## GaAlPSb (#156)
DFT (LDA) results
volume: 23.7 A^3/atom

## ZrS2, sheet
HSE06@PBE results
electron affinity: 4.83 eV

## Si2GeO6 (#21), under biaxial strain of -2.4% in the (001) plane
DFT (PBEsol) results
volume: 14.4 A^3/atom

## In3Al3AsSb5 (Pmm2), +1% biaxial strain in the (001) plane
DFT (r2SCAN) results
maximum first-shell bond length around antimony: 2.816 Å
out-of-plane strain normal to (001): -1.026 %

## half-Heusler LiCdP (#216)
GW (G0W0 from PBEsol) results
computed band gap E_g: 1.19 eV
expt.: band gap = 1.3 eV (half-Heusler)

## Ga3PSb2 (P3m1)
DFT (PBEsol) results
volume: 25.6 A^3/atom

## hcp osmium, under 2.5 GPa pressure
DFT (LDA) results
volume: 13.6 A^3/atom
expt.: Os (P63/mmc) at ambient pressure: volume = 13.98 Å³/atom (diffraction)

## zirconium dioxide (ZrO2) (#225)
DFT (LDA) results
mass density: 6.520 g/cm^3
mean nearest-neighbour distance: 2.168 Å
lattice parameter a: 5.007 Å
mean Zr-site bond distance (CN = 8): 2.168 Å
expt.: density = 5.9 g/cm³ (cubic, stabilised with CaO), a = 5.07 Å (fluorite)